{"formula": "yttrium zirconium nitride Y₂ZrN₃", "sg": "Immm", "xc": "r2SCAN meta-GGA", "cell volume per atom [Å^3/atom]": 13.6}
{"formula": "Mg-Rh-Sn compound Mg₃RhSn", "sg": "Cmcm", "xc": "r2SCAN meta-GGA", "cell volume per atom [Å^3/atom]": 19.4}
{"formula": "barium hafnium sulfide Ba₂HfS₄", "sg": "I4/mmm", "xc": "r2SCAN meta-GGA", "cell volume per atom [Å^3/atom]": 27.6}
{"formula": "ilmenite-type LiNbO₃", "observed": "volume 11.26 Å³/atom (diffraction)", "xc": "optB86b-vdW", "cell volume per atom [Å^3/atom]": 11.1}
{"formula": "SrAg₂GeS₄", "sg": "I222", "xc": "r2SCAN+rVV10", "cell volume per atom [Å^3/atom]": 22.1}
{"formula": "lanthanum magnesium molybdenum oxide La₄MgMo₂O₁₂", "sg": "P-1", "xc": "r2SCAN+U", "cell volume per atom [Å^3/atom]": 12.6}
{"formula": "Sr2SF2", "sg": "P-3m1", "xc": "r2SCAN meta-GGA", "cell volume per atom [Å^3/atom]": 20.7}
{"formula": "barium magnesium chloride BaMgCl₄", "sg": "I4₁/a", "xc": "r2SCAN+rVV10", "cell volume per atom [Å^3/atom]": 28.2}
{"formula": "hafnium zirconium carbide HfZr₂C₃", "sg": "P-3m1", "xc": "r2SCAN meta-GGA", "cell volume per atom [Å^3/atom]": 12.9}
{"formula": "Y₈C₃N", "sg": "R-3m", "xc": "DFT (PBEsol)", "cell volume per atom [Å^3/atom]": 21.7}
{"formula": "strontium vanadium oxide Sr₃V₂O₈", "sg": "R-3m", "observed": "volume 14.10 Å³/atom (diffraction)", "xc": "HSE06 hybrid DFT", "cell volume per atom [Å^3/atom]": 14.1}
{"formula": "MgHfN2", "sg": "I41/amd", "xc": "HSE06 hybrid DFT", "cell volume per atom [Å^3/atom]": 11.2}